Calculated properties

Q: What does r²SCAN give for Ca₄PbTe₅ [I4/mmm] (at 0.5 GPa)?
A: The lattice constant a is 4.520 Å, the lattice constant c is 31.98 Å, the density is 5.111 g/cm³, the mean distance to the nearest neighbour is 3.179 Å, the shortest distance from Te to its first shell of neighbours is 3.168 Å and the longest distance from Te to its first shell of neighbours is 3.245 Å.

Task: estimate the r²SCAN result for PtS [P42/mmc].
Answer: lattice constant a 3.496 Å, lattice constant c 6.111 Å, density 10.10 g/cm³, mean distance to the nearest neighbour 2.322 Å and mean distance from S to its 4 nearest neighbours 2.322 Å
In experiments on PtS (P42/mmc), a = 3.47, c = 6.12 Å (cooperite) and the density is 10.254 g/cm³ (cooperite, 298 K, X-ray diffraction).

Q: What does r²SCAN give for Mo₂Si₃C₅ [R3m] (-0.5% uniaxial strain along [0001])?
A: The lattice constant a is 3.103 Å, the lattice constant c is 40.72 Å, the density is 4.932 g/cm³, the mean distance to the nearest neighbour is 1.916 Å, the shortest distance from Si to its first shell of neighbours is 1.874 Å and the longest distance from Si to its first shell of neighbours is 1.943 Å.

Q: What does HSE give for ordered In₀.₅Al₀.₅P [R3m]?
A: The lattice constant a is 4.019 Å, the lattice constant c is 39.48 Å, the density is 3.676 g/cm³ and the mean distance to the nearest neighbour is 2.426 Å.

Task: estimate the HSE result for BeZn₂Te₃ [P3m1] (at 1.5 GPa).
Answer: lattice constant a 4.185 Å, lattice constant c 10.30 Å, density 5.556 g/cm³, mean distance to the nearest neighbour 2.525 Å, shortest distance from Te to its first shell of neighbours 2.415 Å and longest distance from Te to its first shell of neighbours 2.628 Å

Q: What does r²SCAN give for Ag2Tl2S3Se [C2]?
A: The lattice constant a is 13.25 Å, the lattice constant b is 5.947 Å, the lattice constant c is 6.031 Å, the density is 6.257 g/cm³, the mean distance to the nearest neighbour is 2.557 Å and the β of the conventional cell is 116.7 °.

Q: What does r²SCAN give for infinite-layer CaCuO₂ (-1.5% uniaxial strain along [110])?
A: The lattice constant a is 3.814 Å, the lattice constant c is 3.170 Å, the density is 4.885 g/cm³, the mean distance to the nearest neighbour is 2.050 Å, the shortest distance from O to its first shell of neighbours is 1.907 Å and the longest distance from O to its first shell of neighbours is 1.907 Å.
As measured, unstrained CaCuO2 (P4/mmm) has a = 3.853, c = 3.177 Å (powder).

Q: What does r2SCAN+D3(BJ) give for HSbS₂ [C2/m] (+1.6% biaxial strain in the (010) plane)?
A: The lattice constant a is 14.81 Å, the lattice constant b is 3.884 Å, the lattice constant c is 6.029 Å, the density is 3.597 g/cm³, the mean distance to the nearest neighbour is 1.888 Å and the shortest distance from H to its first shell of neighbours is 1.351 Å.

Task: estimate the GGA-PBEsol result for ordered Ge₀.₂₅Si₀.₇₅ [P4̄m2] (at 3 GPa).
Answer: lattice constant a 3.849 Å, lattice constant c 5.432 Å, density 3.238 g/cm³, mean distance to the nearest neighbour 2.346 Å, shortest distance from Si to its first shell of neighbours 2.338 Å and longest distance from Si to its first shell of neighbours 2.373 Å

Task: estimate the r²SCAN result for InGa₃N₃As [Cm] (+2% biaxial strain in the (010) plane).
Answer: lattice constant a 11.51 Å, lattice constant b 3.420 Å, lattice constant c 6.226 Å, density 6.063 g/cm³, mean distance to the nearest neighbour 2.055 Å and shortest distance from As to its first shell of neighbours 2.354 Å

Task: estimate the r²SCAN result for AlBNP [Pmm2].
Answer: lattice constant a 2.797 Å, lattice constant b 3.345 Å, lattice constant c 4.771 Å, density 3.079 g/cm³ and mean distance to the nearest neighbour 1.796 Å

Task: estimate the r2SCAN+rVV10 result for h-BN (-1.2% biaxial strain in the (0001) plane).
Answer: lattice constant a 2.472 Å, lattice constant c 6.462 Å, density 2.409 g/cm³, mean distance to the nearest neighbour 1.427 Å, shortest distance from N to its first shell of neighbours 1.427 Å and longest distance from N to its first shell of neighbours 1.427 Å
In experiments on unstrained BN (h-BN, P63/mmc), the density is 2.298 g/cm³. In experiments on unstrained BN (hexagonal (h-BN), P63/mmc), a = 2.504, c = 6.666 Å.

Task: estimate the r²SCAN result for Ni₂Si [P4/nmm].
Answer: lattice constant a 3.404 Å, lattice constant c 5.817 Å, density 7.165 g/cm³ and mean distance to the nearest neighbour 2.233 Å
Measurements on Ni2Si (orthorhombic, Pnma) find a density of 7.4 g/cm³ (298 K).

Q: What does r²SCAN give for V₂CuAl [P4/mmm]?
A: The lattice constant a is 3.547 Å, the lattice constant c is 4.157 Å, the density is 6.109 g/cm³ and the mean distance to the nearest neighbour is 2.508 Å.

Task: estimate the r²SCAN result for In3GaAlN5 [R3m].
Answer: lattice constant a 3.369 Å, lattice constant c 41.72 Å, density 6.210 g/cm³, mean distance to the nearest neighbour 2.007 Å, shortest distance from Ga to its first shell of neighbours 1.919 Å and longest distance from Ga to its first shell of neighbours 2.034 Å

Task: estimate the r²SCAN result for LaScGa₂ [P4/mmm] (-0.5% uniaxial strain along [001]).
Answer: lattice constant a 3.556 Å, lattice constant c 7.088 Å, density 5.989 g/cm³, mean distance to the nearest neighbour 2.993 Å, shortest distance from La to its first shell of neighbours 3.273 Å and longest distance from La to its first shell of neighbours 3.556 Å

Q: What does r²SCAN give for AlB₄N₄P [R3m]?
A: The lattice constant a is 2.816 Å, the lattice constant c is 34.66 Å, the density is 3.291 g/cm³ and the mean distance to the nearest neighbour is 1.628 Å.

Q: What does r²SCAN give for Sc₂InAlN₄ [R3m]?
A: The lattice constant a is 3.145 Å, the lattice constant c is 30.75 Å, the density is 5.444 g/cm³, the mean distance to the nearest neighbour is 2.196 Å, the shortest distance from N to its first shell of neighbours is 2.120 Å and the longest distance from N to its first shell of neighbours is 2.316 Å.

Q: What does r²SCAN give for Be₄SO₃ [Amm2]?
A: The lattice constant a is 2.895 Å, the lattice constant b is 6.686 Å, the lattice constant c is 7.347 Å, the density is 2.712 g/cm³, the mean distance to the nearest neighbour is 1.689 Å and the shortest distance from Be to its first shell of neighbours is 1.594 Å.

Task: estimate the r²SCAN result for W₂C [P3̄1m].
Answer: lattice constant a 5.224 Å, lattice constant c 4.747 Å, density 16.86 g/cm³ and mean distance to the nearest neighbour 2.099 Å
Experimentally, W2C (P-31m) has a = 5.184, c = 4.721 Å (ε-Fe2N type, powder, quenched from 2370-2670 K, neutron diffraction). Experimentally, W2C (hexagonal close-packed, P63/mmc) has a density of 17.34 g/cm³ (X-ray density).

Q: What does r²SCAN give for Cu₂HgPbS₄ [I4̄2m] (+2% biaxial strain in the (001) plane)?
A: The lattice constant a is 5.740 Å, the lattice constant c is 10.90 Å, the density is 6.132 g/cm³, the mean distance to the nearest neighbour is 2.383 Å, the shortest distance from S to its first shell of neighbours is 2.313 Å and the longest distance from S to its first shell of neighbours is 2.611 Å.

Q: What does HSE give for SrAl₂S₄ [I422]?
A: The lattice constant a is 7.499 Å, the lattice constant c is 5.893 Å, the density is 2.704 g/cm³, the mean distance to the nearest neighbour is 2.388 Å and the mean distance from Al to its 4 nearest neighbours is 2.257 Å.

Task: estimate the HSE result for Ca₂SeF₂ [Fmmm].
Answer: lattice constant a 3.797 Å, lattice constant c 12.26 Å, density 3.704 g/cm³, mean distance to the nearest neighbour 2.493 Å and mean distance from Se to its 20 nearest neighbours 3.480 Å

Q: What does r²SCAN give for NbRh₂Hg [I4/mmm] (-2% biaxial strain in the (001) plane)?
A: The lattice constant a is 4.063 Å, the lattice constant c is 7.600 Å, the density is 13.22 g/cm³, the mean distance to the nearest neighbour is 2.782 Å, the shortest distance from Nb to its first shell of neighbours is 2.782 Å and the longest distance from Nb to its first shell of neighbours is 2.873 Å.